Simulation summary

DD-r²SCANH run on CsCdAs (P4/nmm) finished: calculated smallest direct gap = 1.084 eV
PET-MAD-S 1.6 (machine-learned potential) run on Ag2SrSnCl6 (R3) finished: lowest optical phonon at the zone centre (negative if imaginary) = 40.52 cm⁻¹
PET-OMAD-S+D3(BJ) (machine-learned potential) run on Ba3Mg2As4 (C2/m), 3 GPa finished: lowest optical phonon at the zone centre (negative if imaginary) = 76.32 cm⁻¹
DFT-r2SCAN run on In3AlNAs3 (Cm) finished: volume = 23.3 Å³/atom
DFT-PBEsol run on Cs2Rb2BeAsP (R3m) (remark: doubtful) finished: static dielectric constant = 9.1
DFT-PBEsol run on Hf2TaNb3N6 (R32) finished: lowest optical phonon at the zone centre (negative if imaginary) = 139.4 cm⁻¹
BLYP+SOC run on Nb3MoRu2 (P4/mmm) finished: calculated band gap = 0.00 eV
rVV10 run on V2MoTe6 (C2/m), -2.25% uniaxial strain along [010] finished: density of states within about 0.2 eV of the Fermi level = 0.512 states/eV per atom, energy relative to the unstrained cell = 4.118 meV/atom, uniaxial stress, positive in tension = -2.102 GPa
DFT-PBEsol run on Cd3HgTl4Cl4 (I-42m), +2.4% biaxial strain parallel to (001) (remark: without LO-TO splitting) finished: highest zone-center phonon = 112 cm-1
SG4 run on BaNiSn3 (I4mm), -2% biaxial strain parallel to (001) finished: density of states within about 0.2 eV of the Fermi level = 0.332 states/eV per atom, energy relative to the unstrained cell = 8.466 meV/atom, mean in-plane stress, positive in tension = -2.729 GPa
DFT-r2SCAN run on Ti3VSi2 (Cmmm) finished: volume = 14.6 Å³/atom
DFT-r2SCAN run on CoCuAl2 (Fm-3m) finished: formation energy = -0.33 eV/atom
SCAN0 run on wurtzite InAs (P63mc) finished: calculated band gap = 1.31 eV [measured: InAs (wurtzite, P63mc): band gap 0.48 eV (nanostructure, 10 K, polarized photocurrent spectroscopy)]
HSE06+D3(BJ) run on W3MoS2Se6 (P3m1), +1.5% biaxial strain parallel to (0001) finished: calculated smallest direct gap = 1.036 eV, energy relative to the unstrained cell = 7.250 meV/atom, mean in-plane stress, positive in tension = 4.116 GPa
DFT (LDA) run on Pt5S3Se5Te2 (P3m1), -3% biaxial strain parallel to (0001) finished: density of states within about 0.4 eV of the Fermi level = 0.287 states/eV per atom
PBEsol+D3(BJ) run on Ba3Sr3B2P2O6 (P-6m2) (remark: doubtful: it includes the strain energy of another functional's geometry) finished: formation energy = -2.36 eV/atom
LDA+SOC run on AlB2P2As (Imm2) (remark: doubtful: the gap is so narrow that the bands may be crossed or inverted) finished: calculated smallest direct gap = 0.261 eV
DFT-r2SCAN run on TaCo2Ga (Fm-3m), -3.6% biaxial strain parallel to (001) finished: lowest optical phonon at the zone centre (negative if imaginary) = 172.5 cm⁻¹
DFT-PBEsol run on CaSbO2Cl (P21/m), -1% biaxial strain parallel to (001) finished: lowest optical phonon at the zone centre (negative if imaginary) = 88.81 cm⁻¹, mean electronic relative permittivity = 4.072, long-wavelength refractive index (mean over directions) = 2.018
DFT-r2SCAN run on Sc2InN3 (P-3m1), +0.5% uniaxial strain along [0001] (remark: without LO-TO splitting) finished: highest zone-center phonon = 630 cm-1
PET-MAD-S 1.6 (machine-learned potential) run on BaSrZn2SiGe (P3m1) (remark: without LO-TO splitting) finished: highest zone-center phonon = 263 cm-1
DFT-HSE06 run on TaVCu6Zn4 (I4/mmm), under +1.2% shear between [110] and [001] finished: density of states within about 0.4 eV of the Fermi level = 0.353 states/eV per atom, energy relative to the unstrained cell = 0.589 meV/atom, shear stress = 1.192 GPa
DFT-r2SCAN run on YSH (P-6m2) finished: density = 4.449 g/cm³, mean distance to the nearest neighbour = 2.395 Å, lattice constant a = 3.745 Å, lattice constant c = 3.749 Å, mean distance from the Y site to its 3 nearest neighbours = 2.162 Å
SCAN+rVV10 run on NaBiZr2O6 (Imm2) finished: hole mass (harmonic mean over directions) = 1.737 m_e